| compound | space group | case | theory | remark | calculated bandgap energy [eV] | measured |
|---|---|---|---|---|---|---|
| wurtzite ZnS | P63mc | (11-20) surface, 7.7 Å film | HSE06@PBE | - | 3.8 | bulk ZnS (2H, P63mc): band gap 3.91 eV (2 K, gap at Gamma) |
| GeSi₂N₄(010) surface | P2₁/m, monoclinic | 5.9 Å thick | HSE06@PBE | - | 3.0 | - |
| Zr₃HfCa₄Te₁₂ | P1̄, triclinic | - | DFT-HSE06 | - | 0.5 | - |
| CaPbH₄ | Pmn2₁, orthorhombic | - | DFT-PBE | - | 0.0 | - |
| Bi₂O₂Se | I4/mmm, tetragonal | - | HSE06@PBE | - | 1.2 | - |
| GaAl₂In₅Te₈ | C2, monoclinic | - | r2SCAN0 | - | 1.5 | - |
| ZrHfO₄ | Pban, orthorhombic | - | DFT-PBEsol | - | 4.2 | - |
| W₂Se₃S | Cm, monoclinic | atomically thin sheet, 2-layer stack | RPBE | - | 1.3 | - |
| TaSc₂LuO₇ | C222₁, orthorhombic | - | WC | - | 3.3 | - |
| YAlSi | Cmcm | (100) surface, 6.0 Å film | DFT-PBEsol | - | 0.0 | - |
| Sc3AlN4 | C2/m | - | HSEsol | - | 1.2 | - |
| Mo₆Li₂P₃Cl₃ | Pm, monoclinic | atomically thin sheet, 1L | PBE+D3(BJ) | - | 0.2 | - |
| rhombohedral AlLaO₃ | - | - | GW (G₀W₀@PBE) | - | 5.8 | band gap 5.5 eV (rhombohedral perovskite, single crystal, 300 K, VUV optical absorption) |
| Ga₂Sc₃N₅ | I4/mmm, tetragonal | - | r2SCANh | - | 1.5 | - |
| MnPd4Zn | P21/m | (010) surface, 4.1 Å film | DFT-PBE | not the ground state | 0.0 | - |
| rock-salt PbTe(001) surface | - | 16.1 Å thick | HSE06@PBE | - | 1.1 | bulk PbTe (Fm-3m): band gap 0.29 eV (powder, diffuse reflectance) |
| rock-salt SrO(001) surface | Fm3̄m, cubic | 15.4 Å thick | DFT-PBEsol | - | 2.6 | bulk SrO (Fm-3m): band gap 5.7 eV |
| Mo₄Ti₃(110) surface | C2/m, monoclinic | 8.5 Å thick | optB88-vdW | - | 0.0 | - |
| ZnCdO₂ | Cm, monoclinic | - | DFT-PBE | doubtful: the gap is so narrow that the bands may be crossed or inverted | 0.0 | - |
| TiHfN₂(110) surface | P4/mmm, tetragonal | 4.4 Å thick | DFT-PBE | - | 0.0 | - |
| ZnMg₃O₄ | Pm3̄m, cubic | - | GW (G₀W₀@PBE) | - | 4.5 | - |
| B₂PN | P4/mmm, tetragonal | - | DFT (LDA) | - | 0.0 | - |
| WCu₂S₂Se₂ | Fmm2, orthorhombic | atomically thin sheet, 1L | PBE+D3(BJ) | - | 1.4 | - |
| rock-salt BaTe | Fm-3m | - | GLLB-SC | - | 3.1 | - |